DFT results

* RhSCl (space group F-43m): r2SCAN+rVV10 density 4.60 g/cm³, energy above competing phases 24 meV/atom, cohesive energy 4.17 eV/atom
* anti-NiAs-type niobium mononitride: linear response in PBEsol electron-phonon coupling λ 0.19; vs observed: NbN (Fm-3m): electron–phonon coupling constant 0.906 (by McMillan's formula)
* orthorhombic AcSCl(001) surface (space group Pnma): DD-RSH-CAM, with the vacuum from r2SCAN ionisation energy by DD-RSH-CAM 6.24 eV, electron affinity by DD-RSH-CAM 1.36 eV
* orthorhombic CsTaTe₃ (space group C222₁): r2SCAN energy of formation -0.77 eV/atom
* cubic Cs2NaAlF6 (space group Fm-3m): PBE bulk modulus 36 GPa
* monoclinic In₂Ti₂O₅ (space group C2/m): HSE06 volume 16.4 Å³/atom
* triclinic NiSe₆Br₂ (space group P1̄): HSE06 calculated band gap 1.78 eV
* Cu2MgSnS4 (space group I-42m): r2SCAN density 4.01 g/cm³, energy above competing phases 17 meV/atom, cohesive energy 3.80 eV/atom
* monoclinic Li₄Mn₃H₂S₆ (space group C2): r2SCAN volume 18.1 Å³/atom
* triclinic TcAsP₃ (space group P1̄): r2SCAN energy of formation -0.41 eV/atom
* Ga8O11 (space group C2/m): r2SCAN calculated band gap 0.00 eV
* Hf3Ta2Si3 (space group P63/mcm): PBE energy of formation -0.73 eV/atom